Crystal & Space group & Method & Result & experiment \\
\hline
Tl$_2$NpTe$_2$O$_8$ & P$\bar{1}$ & r2SCAN+U & Np spin moment magnitude (with SOC) 0.75 Bohr magnetons & - \\
TlBa$_2$MnCl$_8$ & P$\bar{1}$ & r2SCAN+U+rVV10 & net spin moment 0.33 μB per atom & - \\
La2AgIn3 & P3m1 & r2SCAN & cell volume per atom 27.9 Å3/atom & - \\
cubic lanthanum manganese oxide & - & HSE06 & theoretical bandgap E$_g$ for a single spin orientation 4.64 eV & - \\
CaY$_2$AgAu$_2$Al$_3$ & Amm2 & r2SCAN & CIELAB lightness L* 79; CIE 1976 a* coordinate 0.00; CIELAB yellow-blue coordinate b* 4; chroma in the CIE L*a*b* colour space 4 & - \\
Mg2Ni3Si & R-3m & r2SCAN & CIELAB lightness L* 80; CIE 1976 a* coordinate 3; CIELAB yellow-blue coordinate b* 6; chroma in the CIE L*a*b* colour space 7 & - \\
KIr(PO$_4$)$_2$ & C2/m & r2SCAN & per-atom electron population of the occupied O(2p) states 4.9; band center ε_2p − E$_{VBM}$ of occupied O states -3.64 eV & - \\
La2Pt4BiSb3 & P-4m2 & r2SCAN & ρ × λ (worst axis) 49.5 ×10⁻¹⁶ Ω m² & - \\
La4Ga3 & R-3m & r2SCAN & CIELAB lightness L* 80; CIE 1976 a* coordinate 2; CIELAB yellow-blue coordinate b* -3; chroma in the CIE L*a*b* colour space 4 & - \\
Sr$_5$Sb$_2$OS & P4/mmm & r2SCAN+rVV10 & m*$_{DOS}$ (electrons) 0.34 m_e; CB effective density of states at 300 K 4.9e+18 cm⁻³; gap to the next-higher conduction band 0.20 eV; hole effective mass 0.35 m_e; m$_h$* (DOS) 0.91 m_e; 300 K effective density of valence-band states N$_V$ 2.2e+19 cm⁻³ & - \\
SrBe(OH)4 & I41/acd & r2SCAN & theoretical minimum vertical gap between the valence and conduction bands 5.00 eV & - \\
ScCoPdIn & F$\bar{4}$3m & r2SCAN & largest spin magnetic moment in an atom-centered sphere 1.66 Bohr magnetons & - \\
V2IrC & R3m & r2SCAN & cell volume per atom 11.4 Å3/atom & - \\
Rb$_3$InP$_2$ & P$\bar{1}$ & r2SCAN+rVV10 & electron effective mass 0.24 m_e & - \\
Zn$_4$MnOS$_4$ & Cm & r2SCAN & per-atom electron population of the occupied S(3p) states 5.2; band center ε_3p − E$_{VBM}$ of occupied S states -2.80 eV & - \\
La$_5$V$_3$O$_7$Se$_6$ & Pmmn & HSE06 & theoretical band gap 0.58 eV & - \\
Yb$_2$ScSbO$_6$ & P2$_1$/c & r2SCAN & total DOS at the Fermi energy calculated with SOC 0.94 per eV per atom & - \\
orthorhombic perovskite potassium trifluoromanganate & Pnma & HSE06 & maximum absolute local magnetic moment on Mn (atomic-sphere integration) 4.25 Bohr magnetons & ordered moment = 4.8 μB (for Mn, give or take 0.2, at 10 K, by neutron diffraction, on a powder) \\
Sc$_3$HfNi$_2$ & Pmc2$_1$ & r2SCAN & free-carrier plasma frequency 2.26 eV; root mean square (RMS) electron velocity on the Fermi surface 2.01 ×10⁵ m/s; electrical resistivity times electron MFP 21.3 ×10⁻¹⁶ Ω m²; smallest intraband plasma frequency 1.98 eV; max. plasma freq. 2.72 eV; ρ × λ (best axis) 14.8 ×10⁻¹⁶ Ω m² & - \\
ScMgHfZr$_3$ & P2$_1$/m & r2SCAN & enthalpy of formation 0.06 eV atom⁻¹ & - \\
Lu4Zr3O12 & P-1 & r2SCAN & elastic tensor component C$_{11}$ 283 GPa; elastic tensor component C$_{12}$ 143 GPa; elastic tensor component C$_{13}$ 135 GPa; elastic tensor component C$_{22}$ 308 GPa; elastic tensor component C$_{23}$ 118 GPa; elastic tensor component C$_{33}$ 228 GPa & - \\
Ba2Zn3 & R-3m & r2SCAN & average Ba Bader charge 1.14 e; average Zn Bader charge -0.76 e & - \\
Fe$_5$(PO$_4$)$_4$ & P$\bar{1}$ & r2SCAN+U & elastic tensor component C$_{44}$ 46.7 GPa; elastic tensor component C$_{55}$ 42.3 GPa; elastic tensor component C$_{66}$ 43.1 GPa; elastic tensor component C$_{14}$ 17.5 GPa; elastic tensor component C$_{15}$ -8.1 GPa; elastic tensor component C$_{16}$ -3.7 GPa & - \\
La$_2$YAg$_5$ & I4/mmm & r2SCAN & unscreened free-carrier plasma energy ħω_p 3.30 eV; lowest bare plasma energy over all polarisations 2.87 eV; lowest plasmon energy ħω_pl 10.46 eV; LSPR quality factor −ε′/ε″ (λ = 633 nm) 0.58; solar energy absorption of an opaque layer 40 %; daylight transmittance of a 10 nm film 37 % & - \\
La$_2$Ga$_2$Al & C2/m & r2SCAN & normalized volume derivative of the magnetic moment, (V/M)(dM/dV) 0.22; bulk modulus 55.6 GPa & - \\
CsAu$_5$Ga$_9$ & P6$_3$/mmc & r2SCAN & free-carrier plasma frequency 3.81 eV; root mean square (RMS) electron velocity on the Fermi surface 6.03 ×10⁵ m/s; electrical resistivity times electron MFP 22.4 ×10⁻¹⁶ Ω m²; smallest intraband plasma frequency 3.67 eV; max. plasma freq. 4.07 eV; ρ × λ (best axis) 20.2 ×10⁻¹⁶ Ω m² & - \\
CsMnSb & P4/nmm & r2SCAN+rVV10 shifted to the HSE06 gap & long-wavelength refractive index 2.84; high-frequency dielectric constant 8.08; n at 589 nm 3.62; double refraction at long wavelengths 0.250; birefringence at a wavelength of 589 nm 0.528; direct optical absorption onset E$_{onset}$ at 1 μm⁻¹ 1.65 eV & - \\
Sr$_2$Ir$_3$PtSb$_4$ & P$\bar{4}$m2 & r2SCAN & enthalpy of formation -0.64 eV atom⁻¹ & - \\
Mg$_3$HgS$_4$ & Pmn2$_1$ & r2SCAN & elastic tensor component C$_{44}$ 16.9 GPa; elastic tensor component C$_{55}$ 16.9 GPa; elastic tensor component C$_{66}$ 18.5 GPa & - \\
Pd$_8$Ga$_2$Al & C2/m & r2SCAN & first-neighbor distance r(Pd–Ga) 2.46 Å; first-neighbor distance r(Pd–Al) 2.51 Å & - \\
Zr$_5$Rh$_3$ & P6$_3$/mcm & r2SCAN & average Bader volume of Zr 15.8 Å^3; average Bader volume of Rh 24.9 Å^3 & - \\
MgAl$_3$Ge$_3$ & R$\bar{3}$ & r2SCAN & average Bader volume of Mg 6.8 Å^3; average Bader volume of Al 9.3 Å^3; average Bader volume of Ge 37.1 Å^3 & - \\